DFT results

We ran r²SCAN on BaHg2(AsO4)2 in R-3 and found that its V/N is 14 Å³/atom. When InGa3O6 in Pna2_1 is calculated with r²SCAN, the V/N is 11 Å³/atom. We ran r2SCAN+rVV10 on Ga2GeSb in R3m (without spin polarization) and found that its V/N is 25 Å³/atom. When Cr2TiNb16VO14 in P4/mmm is calculated with r²SCAN, the V/N is 13 Å³/atom. When Zn2Sc2S5 in C2/m is calculated with r2SCAN+rVV10, the V/N is 20 Å³/atom. We ran rev-vdW-DF2 on Bi2Be3Cl12 in Amm2 and found that its V/N is 27 Å³/atom. When Mn5Al2Si3 in P4mm is calculated with r²SCAN, the V/N is 13 Å³/atom. We ran r²SCAN on La2NbO4 in P2/m and found that its V/N is 16 Å³/atom. We ran HSE06 on Sr2CoPdO4 in I4/mmm and found that its V/N is 14 Å³/atom. When HfTa2W4 in P1 is calculated with r²SCAN, the V/N is 17 Å³/atom. When La2HfTcO7 in C222_1 is calculated with r²SCAN, the V/N is 14 Å³/atom. When NiGe4 in P-3m1 is calculated with r²SCAN, the V/N is 18 Å³/atom. When BiRh2IrO6 in Cmmm is calculated with r²SCAN, the V/N is 12 Å³/atom. We ran r2SCAN+rVV10 on V4SiAs4 in Pmmn and found that its V/N is 15 Å³/atom. We ran r2SCAN+rVV10 on Mo2Se5 in R-3m and found that its V/N is 22 Å³/atom. When Ga2Ge3Bi5 in P1 is calculated with r2SCAN+rVV10, the V/N is 29 Å³/atom. Measurements on Mn2Sb2O7 (P3121) find a volume of 11.81 Å³/atom (diffraction). We ran r2SCAN+U on Mn2Sb2O7 in Fd-3m and found that its V/N is 12 Å³/atom. We ran r2SCAN+rVV10 on NbO(CO3) in P42/mnm and found that its V/N is 15 Å³/atom. When Na3TbHfO5 in P2/c is calculated with r²SCAN, the V/N is 13 Å³/atom. We ran r2SCAN+rVV10 on Sc4As3 in P4/nmm and found that its V/N is 20 Å³/atom. When Zn3In2N4 in P4_2/nmc is calculated with r²SCAN, the V/N is 13 Å³/atom. When Fe4Co3Al14 in P4/mnc is calculated with r²SCAN, the V/N is 14 Å³/atom. When SrNi2B2 in Cmcm is calculated with r²SCAN, the V/N is 15 Å³/atom. When NaAlVO4F in C2/c is calculated with r2SCAN+rVV10, the V/N is 11 Å³/atom. We ran r²SCAN on Ni2In-type MnNiGe and found that its V/N is 13 Å³/atom. We ran r²SCAN on MnNiAl2 in P4/mmm and found that its V/N is 13 Å³/atom. We ran r²SCAN on MgRu5 in Pbcm (without spin polarization) and found that its V/N is 15 Å³/atom. Experimentally, NiTe (P63/mmc) has a volume of 18.45 Å³/atom (diffraction). When hexagonal NiTe is calculated with r²SCAN, the V/N is 18 Å³/atom. When Ti8C3N in P63mc is calculated with r²SCAN, the V/N is 13 Å³/atom. We ran r²SCAN on Ti5V2N8 in I4/mmm and found that its V/N is 10 Å³/atom. When Sr2SbF in Cmce is calculated with r²SCAN, the V/N is 30 Å³/atom. When Cu2MgMn3O8 in P4_332 is calculated with r2SCAN+rVV10, the V/N is 10 Å³/atom.